Calculated properties

r2SCAN+rVV10 gives NiAs-type MgS (space group P63/mmc) a conduction-band density of states effective mass of 0.77 m_0, an electron effective mass in the lightest direction of 0.32 m_0, a m*e along the heaviest axis of 0.53 m_0, a splitting between the lowest and next conduction bands at the conduction band minimum of 4.00 eV, a m*_DOS,h of 2.85 m_0 and an effective hole mass mh* along the direction of smallest mass of 1.21 m_0.
GGA-PBE predicts that LaThH₈ (space group P4/mmm) has a calculated bandgap of 0.00 eV.
r2SCAN+rVV10, for the best-conducting or the mean polarisation predicts that KPt₂Sn₂ (space group P4/nmm) (remark: above a zero of ε1 at 4.51 eV that is too damped to count) has an energy ħω_pl of the lowest plasma resonance (highest-conductivity or mean polarisation) of 11.93 eV.
r2SCAN+rVV10 predicts that Bi₂Te₂S (space group R3m) has a calculated bandgap of 1.03 eV. Experimentally, Bi2Te2S (R-3m) has a band gap of 0.22 eV (polycrystal, from the Seebeck coefficient against temperature).
r²SCAN predicts that Pt₃Sb (space group I4/mmm) has a flat-surface solar absorptance of 40 %, a plasmonic figure of merit −ε′/ε″ at 633 nm of 0.00, a power reflection coefficient at 633 nm of 62 % and a daylight transmittance at a film thickness of 10 nm of 9 %.
HSE gives BiInS₂Cl₂ (space group P2₁/m) a calculated minimum direct band gap of 2.82 eV.
r2SCAN+rVV10 gives zinc bromide (space group R3̄m) a formation enthalpy of -0.97 eV/atom. As measured, ZnBr2 (I41/acd) has a formation enthalpy of -328 kJ/mol (298 K).
r2SCAN+rVV10 predicts that CsBiS₂ (space group R3̄m) has a calculated minimum direct band gap of 1.97 eV. As measured, CsBiS2 (β, CsSbS2 type, P21/c) has a band gap of 1.43 eV.
r2SCAN+rVV10, averaged at 300 K gives GeP₂Br₂ (space group P2₁) a ⟨mh*⟩ of 0.46 m_0.
r²SCAN predicts that Ca₃TlAs₃ (space group Pnma) has a mass per unit volume of 4.95 g/cm³, a formation energy ΔEcp relative to the most competing phases of 51 meV per atom and a cohesive energy of the solid of 3.47 eV/atom.
r²SCAN predicts that Ni3InH (space group Pm-3m) has a formation enthalpy of -0.14 eV/atom.
r²SCAN predicts that Ba4Sb2O (space group Cmcm) has a maximum eigenvalue of the hole effective-mass tensor of 5.09 m_0, a splitting between the top two valence bands at the VBM of 0.00 eV, a smallest vertical gap to the next band up among states near the conduction band edge of 0.42 eV, a minimum VB1–VB2 splitting over states near the VBM of 0.00 eV, an energy separation between the CBM and the opposite-spin conduction band edge of 0.00 eV and an energy separation between the VBM and the opposite-spin valence band edge of 0.00 eV.
r2SCAN with independent particles and r2SCAN's gap, at 589 nm gives Th(CN₂)₂ (space group I4/mmm) (gap: own, wavelength: 589, thickness: 500) a refractive index n at 589 nm (below the direct band gap) of 2.37 and a birefringence at 589 nm (if below the direct band gap) of 1.051.
r2SCAN+rVV10 with independent particles and HSE06's gap, at 589 nm gives antimony phosphate (space group P2₁/m) a birefringence at 589 nm (if below the direct band gap) of 0.119 and a refractive index n at 589 nm (below the direct band gap) of 1.89.
r2SCAN+D4 predicts that LiSi2As3 (space group Cc) has an electron band mass of 0.33 m_0.
r2SCAN, from the optical spectrum predicts that LuMgPd (space group P6̄2m) has an ωp,intra of 3.65 eV.
HSE predicts that Tl3Ag2BiTe4 (space group C2/m) has a calculated bandgap of 0.84 eV.
r2SCAN, of the electrons alone, at long wavelengths gives RbCl₃ (space group P6₃/mmc) a refractive index anisotropy (Δn) of 1.226 and an index of refraction (n) of 2.057.
r²SCAN gives Sr₄GaGe (space group Cm) (treated as non-magnetic) a formation enthalpy of -0.40 eV/atom.
r2SCAN+rVV10 gives LiScTe₂ (space group P3̄m1) an average volume per atom of 25.5 A^3/atom.
r²SCAN gives CsNaO (space group P4/nmm) an average volume per atom of 21.4 A^3/atom.
r2SCAN's bands fitted to HSE06's (with spin-orbit coupling) predicts that Sr2AlNbO6 (space group Fm-3m) (temperature: 600, bands: hse06, doping: 21) has a HSE06+SOC band gap of the bands used (negative for band overlap) of 4.48 eV.
r²SCAN gives IrAsTe (space group P2₁3) a formation enthalpy of -0.50 eV/atom.
r2SCAN+rVV10 predicts that AgHgGaSe₃ (space group Cc) has an average volume per atom of 26.0 A^3/atom.